Computed values

Sb in Pm-3m, started as P21/m by PBEsol -> atomic volume 28.8 Å³/atom [lab value: volume 31.55 Å³/atom (diffraction)]
orthorhombic Al3 In1 Ni2 in Fmm2 by MACE-MPA-0 (machine-learned potential) -> atomic volume 15.1 Å³/atom
trigonal Mo1 Re1 S2 Se2 in P3m1 by PBE+D3(BJ) -> atomic volume 18.1 Å³/atom
La2FeAlO6 in Fm-3m, at 5 GPa by PBEsol+U -> atomic volume 11.0 Å³/atom
monoclinic C2 Ge1 Sn3 in Cm by PET-OMat-S (machine-learned potential) -> atomic volume 20.2 Å³/atom
monoclinic In₂O₃ (diindium trioxide) in C2/m by MACE-MPA-0 (machine-learned potential) -> atomic volume 13.7 Å³/atom [lab value: In2O3 (R-3c): volume 12.61 Å³/atom (diffraction)]
orthorhombic C4 Ge1 Si5 in Imm2 by PBEsol -> atomic volume 11.8 Å³/atom
Fe2O3 in R-3c, +3% biaxial strain in the (0001) plane by PBEsol -> atomic volume 8.7 Å³/atom [lab value: unstrained Fe2O3 (C2/c): volume 10.07 Å³/atom (293 K, diffraction)]
Mg3Sb2 in P-3m1 by PET-OMAD-S (machine-learned potential) -> atomic volume 25.7 Å³/atom [lab value: volume 26.18 Å³/atom (diffraction)]
monoclinic Ge1 Si1 in P2₁/m, -1% biaxial strain parallel to (001) by r2SCAN -> atomic volume 21.0 Å³/atom
GaAl2Sb3 in P-3m1 by PET-OMat-S (machine-learned potential) -> atomic volume 23.9 Å³/atom
tetragonal As2 V1 Y1 in P4/mmm, +3% biaxial strain parallel to (001) by MACE-MPA-0 (machine-learned potential) -> atomic volume 22.2 Å³/atom
tetragonal Hf11 Mg1 Si8 in P4/m by PBE -> atomic volume 18.2 Å³/atom
cubic double perovskite barium yttrium niobate by r2SCAN -> atomic volume 15.1 Å³/atom [lab value: volume 14.99 Å³/atom (diffraction)]
orthorhombic Ba2 O6 Ti1 Zr1 in Amm2 by PBE -> atomic volume 14.4 Å³/atom
ZrPt2SnS8 in P2 by rev-vdW-DF2 -> atomic volume 21.1 Å³/atom
hexagonal Co6 Sm1 Sn6 in P6/mmm by PBE -> atomic volume 16.8 Å³/atom
monoclinic Ge1 Mn1 S2 in C2/m by PET-OMat-S (machine-learned potential) -> atomic volume 18.6 Å³/atom
Co2SiGe in Pmc21 by PET-OMat-S (machine-learned potential) -> atomic volume 12.5 Å³/atom
cubic SnO₂ (tin(IV) oxide) in Fd3̄m by PBEsol -> atomic volume 28.8 Å³/atom [lab value: SnO2 (P42/mnm): volume 11.91 Å³/atom (diffraction)]
rhombohedral Cu1 O6 Pb2 Zn1 in R3 by PBEsol -> atomic volume 12.2 Å³/atom
orthorhombic C2 Ge1 Si3 in Cmc2₁ by PBE -> atomic volume 13.5 Å³/atom
GaB7N8 in Imm2, at 0.5 GPa by r²SCAN+D4 -> atomic volume 9.6 Å³/atom
FeB-type hafnium monosilicide in Pnma by PBEsol -> atomic volume 16.8 Å³/atom [lab value: volume 16.97 Å³/atom (diffraction)]